First-principles data

At the DFT-PBEsol level, the In_Pb defect in PbCdS2 (R-3m) (1 in every 7 substituted) (remark: doubtful) shows a substitution energy E_sub of 0.4 eV.
In experiments on Rh2O3 (R-3c), the band gap is 1.4 eV (I). According to WC, Rh2O3 (R-3c) has a calculated electronic band gap of 0.6 eV.
According to hybrid DFT (HSE06), the (11-20) surface of SrZrO2 (R3m) (5.5 Å film) has a calculated electronic band gap of 0.3 eV.
At the DFT-PBEsol level, a (11-20)-oriented TiTaSi2 surface (P-6m2) (4.4 Å thick) shows a work function Φ of 3.6 eV.
At the DFT-PBEsol level, a (100)-oriented YAgSb2 surface (P4/nmm) (8.6 Å thick) (remark: doubtful) shows a density of states within about 0.2 eV of the Fermi energy of 0.578 states/eV per atom.
At the PBE+D3(BJ) level, the V_S (q = 0) defect (site 2 of 3) in W3MoS3Se5 (P3m1) (36-atom simulation cell) shows an average outward displacement of the defect's nearest neighbors of -0.040 Å and a largest displacement magnitude among host-lattice atoms of 0.041 Å.
According to PET-OMat-S (machine-learned potential), a (11-20)-oriented Ge3C surface (P3m1) (9.0 Å thick) has an E_surf of 0.4 J m⁻².
According to DFT (r2SCAN), a (110)-oriented B19 TiAu surface (4.9 Å thick) has a magnetic moment of 0.7 μB/atom.
According to HSE06@PBE, a sheet of TlGaSSe (P3m1) (2 layers) has a calculated electronic band gap of 0.7 eV.
In the lab, CsPbBr3 (Pnma) shows a hole mass of 0.24 m_e (single crystal, angle-resolved photoelectron spectroscopy). According to DFT-PBE, cubic CsPbBr3 (Pm-3m) has a hole effective mass mh* harmonically averaged over directions of 0.179 m_e.
According to DFT-PBE, Sn substituting for Sb in YPtSb (F-43m) (1 in 8) has an a-axis length of 6.621 Å, an average bond length at the dopant site (4 nearest neighbors) of 2.858 Å and a ΔV_atom/V_atom of 0.285 %.
According to DFT (r2SCAN), dhcp Al (P63/mmc) has an a-axis length of 2.818 Å and a unit-cell edge length c of 9.261 Å.
According to HSE06@PBE, a (001)-oriented surface of thenardite (Na2SO4) (Fddd) (6.2 Å thick) has an ionisation energy of 8.4 eV.
At the DFT-PBEsol level, a (100)-oriented Cu3Ti-type Cu3Sn surface (6.4 Å thick) shows a work function Φ of 4.7 eV.
At the SevenNet-0 (machine-learned potential) level, the (001) surface of rutile VO2 (P42/mnm) (7.0 Å film) shows an E_surf of 1.2 J m⁻².
According to DFT-PBEsol, the V_O (q = 0) defect (next to 2 Cd and 4 Mg) in Mg6CdZnO8 (P4/mmm) (32-atom supercell, referenced to the pure elements) has an energy of formation of 3.9 eV.